Calculated properties

PBEsol predicts that Ca2AsBr (P3m1) (lattice parameters set to Cd2AsBr values) has a wavenumber of the lowest-lying optical phonon at the Brillouin zone centre (negative if imaginary) of -30.97 1/cm.
In experiments on unstrained GaN (zincblende, F-43m), the static permittivity is 9.3. r2SCAN predicts that zinc-blende gallium nitride (F-43m) ((001)-plane biaxial strain: +2%) has a static dielectric constant κ of 10.3.
PBEsol gives Ga4InN3As2 (R3m) a volumetric mass density of 5.944 g/cm3, a nearest-neighbor distance averaged over all atoms of 2.062 Å, a lattice parameter a of 3.558 Å, a unit-cell parameter c of 44.76 Å and an average nearest-neighbor distance at the 4-coordinate N site of 2.087 Å.
In the lab, GaP (F-43m) shows a volume of 20.24 Å³/atom (diffraction). PET-MAD-S 1.6 (machine-learned potential) predicts that zinc-blende gallium phosphide (F-43m) has a V/N of 20.2 Å³ per atom.
PBEsol predicts that VTiSi4 (Amm2) has a V/N of 13.3 Å³ per atom.
PBE predicts that tetragonal hafnia ((110)-plane biaxial strain: -3%) has a strain perpendicular to the (110) plane of 1.170 %.
PET-OMAD-S (machine-learned potential) predicts that ZrSi2N4 (Pm) (-1% strain applied along the [100] axis) has a strain energy per atom of 0.461 meV/atom and a σ (uniaxial, tension positive) of -1.216 GPa.
MACE-MPA-0 (machine-learned potential) gives ReNi4 (I4/m) a shear modulus (VRH average) of 123.7 GPa, a Young's modulus E in the Hill approximation of 319.4 GPa, an elastic stiffness coefficient c11 of 377.0 GPa, an elastic stiffness coefficient c12 of 178.6 GPa, an elastic stiffness coefficient c13 of 202.3 GPa and an elastic stiffness coefficient c33 of 380.6 GPa.
LDA predicts that LaBi3O8 (Cm) has a calculated E_g (direct) of 1.101 eV.
PBE+D3(BJ) predicts that Cu3MgS4 (P4mm) has an average DOS within approximately ±0.2 eV of the Fermi level of 0.314 states/eV per atom.
PBEsol gives AlGa3N3P (Cm) (-2% strain applied along the [001] axis) a lattice parameter a of 12.28 Å, a unit-cell edge length b of 3.354 Å, a unit-cell parameter c of 5.633 Å, a volumetric mass density of 4.934 g/cm3, a nearest-neighbor distance averaged over all atoms of 1.989 Å and a shortest center-to-vertex distance in the Al coordination polyhedron of 1.933 Å.
LDA predicts that SbFeO3 (R3c) (ferromagnetic order) has a lattice parameter a of 5.351 Å, a unit-cell parameter c of 13.15 Å, a volumetric mass density of 6.892 g/cm3 and a nearest-neighbor distance averaged over all atoms of 1.951 Å.